Simulation summary

| Compound | Space group | System | Functional | Remark | Result | expt. |
|---|---|---|---|---|---|---|
| Mg3HgSe4 (magnesium mercury selenide) | No. 215 | - | DFT (PBEsol) | doubtful: two programs disagree under PBEsol | transverse acoustic velocity v_T in polycrystalline form 1.791 km s⁻¹; Debye characteristic temperature from elastic data 200.6 K | - |
| W6AlSi (tungsten aluminum silicide) | No. 200 | - | DFT (PBEsol) | - | calculated band gap 0.0 eV | - |
| Ta5MoN6 (tantalum molybdenum nitride) | No. 174 | - | hybrid DFT (HSE06) | doubtful: it includes the strain energy of another functional's geometry | E_form -1.1 eV atom⁻¹ | - |
| Cd4HgZnTe6 (cadmium mercury zinc telluride) | No. 156 | - | r²SCAN+SOC | - | harmonic mean of the directional hole effective masses 0.123 m_e | - |
| FeC2N2S2 | No. 12 | - | PBEsol+SOC | not the ground state | density of states within about 0.4 eV of the Fermi energy 0.445 states/eV per atom; max. atomic spin moment m_s 3.401 Bohr magnetons; magnitude of the largest atomic orbital magnetic moment 0.077 Bohr magnetons | ordered moment = 4.95 μB (for Fe, 10 K, neutron powder diffraction) |
| ScInAlN3 | P3m1 | - | MS-B86bl | - | harmonic mean of the directional hole effective masses 0.676 m_e | - |
| Ca2Co4B4ON | No. 65 | uniaxially strained by +2.4% along [100], zero transverse strain | DFT (r2SCAN) | - | mean nearest-neighbour distance 1.836 Å; min. O–1NN distance 1.572 Å; maximum first-shell bond length around oxygen 1.572 Å | - |
| RbMgN3O6 | No. 146 | in the CsMgN3O6 lattice | DFT (PBEsol) | - | static ε_r 8 | - |
| KAuC2 (potassium gold carbide) | No. 131 | -2.4% (001) biaxial strain | DFT (r2SCAN) | - | static ε_r 8 | - |
| spinel ZnGa2O4 | Fd-3m | -1.5% uniaxial strain along [110] | hybrid DFT (HSE06) | without LO-TO splitting | top zone-centre optical mode 721 cm⁻¹ | unstrained ZnGa2O4 (Fd-3m): highest zone-centre phonon = 714 cm⁻¹ (Raman) |
| SrNiF6 (strontium nickel fluoride) | No. 148 | - | DFT (r2SCAN) | - | E_form -2.7 eV atom⁻¹ | - |
| zinc-blende BeTe | - | [110], [001] shear strain component = +1.5% | PBEsol on HSE06 bands+SOC | - | electron mobility averaged over all directions at 300 K 379.9 cm² V⁻¹ s⁻¹; directionally averaged hole mobility at 300 K 646.2 cm² V⁻¹ s⁻¹ | unstrained BeTe (zincblende, F-43m): hole mobility = 20 cm²/(V s) (298 K) |
| L21 NbFe2Al | - | -1% (110) biaxial strain | LC-ωPBE | - | calculated E_g (direct) 5.600 eV; elastic strain energy 5.388 meV atom⁻¹; average in-plane stress (tensile positive) -6.604 GPa | - |
| Pd4Se (palladium selenide) | No. 114 | under uniaxial strain of +2.4% in the [001] direction | AM05 | - | density of states within about 0.2 eV of the Fermi energy 0.455 states/eV per atom; elastic strain energy 2.247 meV atom⁻¹; σ_uniaxial (tensile > 0) 1.861 GPa | - |
| FrCs4HBr4 | I4/m | +1.5% uniaxial strain along [100] | DFT (r2SCAN) | - | volume 47 Å³/atom | - |
| HfZrSe2Te2 | P-3m1 | +0.5% biaxial strain in the (0001) plane | r²SCAN+rVV10 | - | density of states within about 0.2 eV of the Fermi energy 0.197 states/eV per atom | - |